Calculated properties

[r²SCAN+rVV10] trisodium dithiophosphate (Na₃PO₂S₂) (No. 5): formation energy from the elements = -1.69 eV atom⁻¹
[HSE06+D3] scheelite-type thallium(I) perrhenate: formation energy from the elements = -1.51 eV atom⁻¹
[r²SCAN] Zr₃Nb₂Si₃C (No. 40): formation energy from the elements = -0.86 eV atom⁻¹
[r²SCAN] SrAgAu₄ (No. 216): formation energy from the elements = -0.44 eV atom⁻¹
[r²SCAN] ScAg₂Al (No. 225): formation energy from the elements = -0.33 eV atom⁻¹
[r²SCAN] α-caustic soda: formation energy from the elements = -1.42 eV atom⁻¹; vs expt.: formation enthalpy -425 kJ/mol (rhombic, 298 K)
[r²SCAN] LiYS2 (P-3m1): formation energy from the elements = -2.06 eV atom⁻¹
[r²SCAN+rVV10] LiSr2MnH6 (P-3m1): formation energy from the elements = -0.52 eV atom⁻¹
[r²SCAN] TbNi2CuSi6 (P4/nmm): formation energy from the elements = -0.42 eV atom⁻¹
[r²SCAN+rVV10] Cs₂SeI₆ (No. 225): formation energy from the elements = -0.85 eV atom⁻¹
[r²SCAN+rVV10] SrGa₂IBr₅ (No. 19): formation energy from the elements = -1.31 eV atom⁻¹
[r²SCAN+rVV10] Ba4Mg21Te5 (P321): formation energy from the elements = -0.55 eV atom⁻¹
[r²SCAN+rVV10] BiBrCl₂ (No. 62): formation energy from the elements = -1.07 eV atom⁻¹
[r²SCAN+U] nickel(III) fluoride (NiF₃) (No. 148): formation energy from the elements = -1.85 eV atom⁻¹
[GGA-PBEsol] ThNbB₄ (No. 191): formation energy from the elements = -0.69 eV atom⁻¹
[r²SCAN] Cs₂(N₃)(OH) (No. 62): formation energy from the elements = -0.69 eV atom⁻¹
[r²SCAN] ZnTe (F-43m): formation energy from the elements = -0.57 eV atom⁻¹; vs expt.: formation enthalpy -30 kcal/mol (298 K)
[r²SCAN+rVV10] La₂Te₂S (No. 36): formation energy from the elements = -2.07 eV atom⁻¹
[r²SCAN] Lu2PdO4 (Cmce): formation energy from the elements = -2.89 eV atom⁻¹
[r²SCAN] RbTeO₃ (No. 160): formation energy from the elements = -1.28 eV atom⁻¹
[r²SCAN] Ra2Pd (Pa-3): formation energy from the elements = -0.33 eV atom⁻¹
[r²SCAN+rVV10] KI2O5F (Pc): formation energy from the elements = -0.91 eV atom⁻¹
[r²SCAN+rVV10] lithium tetrasilicate (Li₂Si₄O₉) (No. 3): formation energy from the elements = -2.90 eV atom⁻¹
[r²SCAN+D4] platinum ditelluride (PtTe₂) (No. 164): formation energy from the elements = -0.43 eV atom⁻¹; vs expt.: formation enthalpy -81 kJ/mol (powder, 298.15 K, calorimetry)